Simulation summary

| crystal | space group | method | ΘD [K] | measured |
|---|---|---|---|---|
| FeGa3 (iron trigallide) | P4_2/mnm | HSE06+D3 | 464 | Debye temperature = 382 K (single crystal, calorimetric, T^3 term of heat capacity below 3 K) |
| NaAlGe | P4/nmm | r2SCANh | 343 | - |
| tiemannite (mercuric selenide) | - | PBE0 | 156 | Debye temperature = 151 K (from elastic constants, 10 MHz pulse-echo elastic constants) |
| auricupride (AuCu3) | - | HSE | 266 | Debye temperature = 285 K (calorimetric, low-temperature limit) |
| Eu2O2(SO4) (europium oxysulfate) | C2/c | r2SCANh | 405 | Debye temperature = 360 K (powder, calorimetric, common value for Y, La, Eu compounds, ±50 K) |
| B4C | Cm | HSE | 1554 | B4C (rhombohedral, R-3m): Debye temperature = 1300 K |
| chalcopyrite copper indium disulfide | - | r2SCAN0 | 292 | Debye temperature = 264 K (bulk) |
| TaPbSe2 | P-6m2 | HSE06+D3 | 182 | Debye temperature = 144 K (single crystal, calorimetric, low-temperature heat capacity) |
| half-Heusler ZrCoSb | F-43m | HSE06+D3 | 438 | Debye temperature = 392 K (polycrystal, from elastic constants, from speeds of sound) |
| cubic aluminium arsenide | - | HSE | 405 | Debye temperature = 417 K (sphalerite) |
| skutterudite iridium triantimonide | - | HSE06+D3 | 323 | Debye temperature = 303 K (skutterudite) |
| Y3Ga5O12 (YGG) | Ia-3d | r2SCAN0 | 599 | Debye temperature = 584.5 K (garnet) |
| zinc-blende ZnS | F-43m | B3LYP | 362 | Debye temperature = 315 K (cubic, 300 K) |
| pyrite iron disulphide | Pa-3 | HSEsol | 761 | Debye temperature = 645 K (calorimetric, from T^3 region of heat capacity) |
| BiCuOSe (bismuth copper selenium oxide) | P4/nmm | r2SCANh | 259 | Debye temperature = 243 K (polycrystal, from elastic constants, from ultrasonic speeds of sound) |
| matlockite-type BaClF | P4/nmm | HSEsol | 252 | - |